Pb2EuAl3O8 (Pn-3m): calculated and measured properties

Volume: calculated: DFT-r2SCAN 15.28 Å³/atom | lab: 15.11 Å³/atom (diffraction)